Simulation summary

Ac3CuGeO7 in P63 / DFT-r2SCAN / maximum longitudinal piezoelectric constant e_33 0.29 C/m2 / highest longitudinal piezoelectric charge constant 1.6 pC/N / piezoelectric voltage coefficient g_33 along the direction of its maximum 10.3 mV m/N / largest shear piezoelectric strain constant 3.3 pC/N / d_h 1.9 pC/N / highest piezoelectric coupling k² for thickness-longitudinal vibration 0.3 %
AlSiP3 in Pnma / DD-r²SCANH / calculated energy gap 0.9 eV
GaAl4GeSb4 in I-4 / DFT-r2SCAN / average volume per atom 28 A^3/atom
RbBrO3 in R3m / r²SCAN+rVV10 / calculated energy gap 4.2 eV
K2Al2As2O7 in R-3m / DFT-r2SCAN / average volume per atom 17 A^3/atom
YNi4P2 in P42/mnm / r²SCAN, from the optical spectrum / Drude plasma frequency 2.82 eV
Tl4GeO4 in I-4 / DFT-r2SCAN / electron effective mass m* 0.80 mₑ
SrGeO3 in Pm-3m, temperature: 300 / Boltzmann equation in PET-MAD (on a structure that the potential relaxed and DFT didn't) / mean phonon thermal conductivity κ_ph at 300 K from the Peierls-Boltzmann equation with a learned interatomic potential 11.40 W m-1 K-1 / largest principal value of the lattice thermal conductivity tensor at 300 K (machine learning interatomic potential, phonon BTE) 11.40 W m-1 K-1 / κ_L along the lowest-κ direction at 300 K (MLIP, BTE) 11.4 W m-1 K-1 / κ_L,max/κ_L,min at 300 K (MLIP, BTE) 1.00 / direction-averaged LTC in the isotopically pure limit at 300 K (MLP-based phonon BTE) 11.50 W m-1 K-1 / mode-averaged relative phonon linewidth ⟨Γ/ω⟩ (MLFF + BTE, 300 K) 2.7 %
WMo4As2Se8 in Imm2 / DFT-r2SCAN / electronic contribution to the dielectric constant 12.21 / wavenumber of the softest optical phonon 30 cm⁻¹ / ω_max(Γ) with LO–TO splitting 347 cm⁻¹ / mean Born dynamical charge on W -2.38 e / maximum refractive index n over all polarization directions 3.92
Zn2(TeO3)Cl2 in P2_1/m / r²SCAN+rVV10 / average volume per atom 17 A^3/atom; vs expt.: Zn2(TeO3)Cl2 (Pccn): volume = 19.34 Å³/atom (123 K, diffraction)
AcBr2F in P6_3/mmc / DFT-r2SCAN / high-frequency dielectric constant ε_∞ (r2SCAN) 3.21
Bi2PoSe2 in R-3m / r²SCAN+D4 / calculated minimum vertical gap between the valence and conduction bands 0.72 eV